Calculated properties

Q: What does CHGNet 0.3.0 (machine-learned potential) give for orthorhombic monostrontium ruthenate in Imma (under biaxial strain of +3% in the (001) plane, other dimensions fixed)?
A: The energy relative to the unstrained structure is 21.72 meV atom⁻¹ and the average in-plane normal stress (+ tensile, − compressive) is 9.088 GPa.

Q: What does DFT-PBE give for rhombohedral CdZnS<sub>2</sub> in R3m (remark: doubtful)?
A: The static k value is 10.

Task: estimate the DFT-PBEsol result for ZrVMoSi6 in P2, monoclinic (+1.6% (001) biaxial strain, out-of-plane dimension fixed).
Answer: N(E) within ~0.2 eV of E<sub>F</sub> 0.383 states/eV per atom, energy relative to the unstrained structure 9.939 meV atom⁻¹ and average in-plane normal stress (+ tensile, − compressive) 6.841 GPa

Task: estimate the DFT-PBE result for fcc gold.
Answer: N(E) within ~0.2 eV of E<sub>F</sub> 0.284 states/eV per atom, mean Fermi velocity ⟨v<sub>F</sub>⟩ 13.70 10⁵ m/s, shear modulus (VRH average) 21.36 GPa, Young's modulus (Voigt–Reuss–Hill average) 60.76 GPa, elastic modulus C<sub>11</sub> 142.5 GPa and elastic modulus C<sub>12</sub> 124.0 GPa
As measured, it has a shear modulus of 27.5 GPa, a Young's modulus of 80 GPa, a C11 of 192.44 GPa (single crystal, 296.5 K) and a C12 of 163 GPa (single crystal, 300 K).

Q: What does Stillinger-Weber (force field) give for a 2D form of WMoS<sub>4</sub> (+3.2% uniaxial strain along the shortest lattice vector)?
A: The lowest optical phonon frequency at Γ (imaginary shown as negative) is 141.7 cm-1.

Task: estimate the Stillinger-Weber (force field) result for Cd2HgTe3 in Imm2.
Answer: mean atomic volume 34 Å3/atom

Task: estimate the SCAN result for alpha-caustic soda in Cmcm (+4.5% isotropic strain within the (001) plane).
Answer: conduction-band effective mass 0.52 mₑ

Task: estimate the DFT-PBE result for monoclinic MnFe<sub>5</sub>Sn<sub>2</sub>Ge<sub>2</sub> in Cm.
Answer: mean atomic volume 15 Å3/atom

Q: What does r2SCAN+rVV10 give for orthorhombic germanium(II) telluride?
A: The calculated lowest direct bandgap is 0.270 eV.

Q: What does PET-OMAD-S (machine-learned potential) give for hexagonal hafnium(III) nitride in P6<sub>3</sub>/mmc (remark: without LO-TO splitting)?
A: The highest optical phonon frequency at Γ is 634 cm-1.

Q: What does PET-OMat-S (machine-learned potential) give for trigonal CdPbS<sub>2</sub> in P3m1 (remark: doubtful: the cell is unstable against strain in DFT)?
A: The elastic modulus C<sub>11</sub> is 50.76 GPa, the elastic modulus C<sub>12</sub> is 29.34 GPa, the elastic modulus C<sub>13</sub> is 30.69 GPa, the elastic modulus C<sub>33</sub> is 57.06 GPa and the elastic modulus C<sub>44</sub> is -6.55 GPa.

Q: What does DFT-PBE give for rhombohedral Cs<sub>2</sub>Al<sub>2</sub>SO<sub>3</sub> in R-3m?
A: The cell length a is 5.858 Å, the unit-cell edge length c is 17.06 Å, the crystal density is 3.929 g cm⁻³ and the average nearest-neighbor distance is 2.262 Å.

Q: What does DFT (LDA) give for monoclinic Ge<sub>2</sub>BiSbS<sub>5</sub> in Cm (under uniaxial strain of -1% in the [001] direction)?
A: The calculated VBM–CBM gap is 0.3 eV.

Task: estimate the DFT (LDA) result for hexagonal SiGeC<sub>2</sub> in P-6m2 (-2.25% isotropic strain within the (10-10) plane).
Answer: calculated lowest direct bandgap 1.555 eV

Q: What does PET-MAD-S 1.6+D3(BJ) (machine-learned potential) give for rhombohedral Al<sub>8</sub>P<sub>3</sub>As<sub>5</sub> in R3m?
A: The lowest optical phonon frequency at Γ (imaginary shown as negative) is 39.98 cm-1.

Q: What does DFT-r2SCAN give for tetragonal NiAl<sub>2</sub> in I4/mmm (+1% isotropic strain within the (001) plane)?
A: The calculated VBM–CBM gap is 0.0 eV.

Q: What does DFT-PBE give for rhombohedral LiPtF<sub>6</sub> in R-3?
A: The unit-cell edge length c is 13.68 Å, the crystal density is 4.958 g cm⁻³, the average nearest-neighbor distance is 1.938 Å, the distance from lithium to the closest atom in its first coordination shell is 2.046 Å and the distance from Li to its farthest first-shell neighbor is 2.046 Å.
Measurements on it find a = 5.024, c = 13.623 Å.

Task: estimate the DFT-PBEsol result for tetragonal Cs<sub>2</sub>LiInCl<sub>6</sub> in P4/mmm (+1.6% isotropic strain within the (001) plane) (remark: doubtful: the differences between the cells may be largely numerical noise or rounding).
Answer: conduction-band effective mass 0.61 mₑ

Task: estimate the PBE+D3(BJ) result for monoclinic HfTaSe<sub>4</sub> in P2/m.
Answer: E<sub>form</sub> -1.0 eV/atom

Task: estimate the DFT-r2SCAN result for trigonal Sn<sub>5</sub>SiGe<sub>6</sub> in P31m (-1% isotropic strain within the (0001) plane).
Answer: mean atomic volume 27 Å3/atom

Q: What does PET-OMat-S (machine-learned potential) give for tetragonal BaNi<sub>2</sub>As<sub>2</sub> (at 6 gigapascals)?
A: The mean atomic volume is 19 Å3/atom.

Q: What does DFT-PBE give for face-centered cubic cobalt metal (+2.4% isotropic strain within the (001) plane)?
A: The net magnetic moment μ is 1.7 Bohr magnetons per atom.
Experiment gives unstrained Co (close-packed cubic, Fm-3m) a saturation moment per atom of 1.7 μB.

Task: estimate the DFT-r2SCAN result for trigonal W<sub>2</sub>Ta in P-3m1 (lattice fixed to that of W<sub>2</sub>Mo) (remark: doubtful).
Answer: mean Fermi velocity ⟨v<sub>F</sub>⟩ 7.932 10⁵ m/s

Task: estimate the DFT (LDA) result for LaIn2BO6 in R32 (remark: doubtful: it includes the strain energy of another functional's geometry).
Answer: E<sub>form</sub> -2.2 eV/atom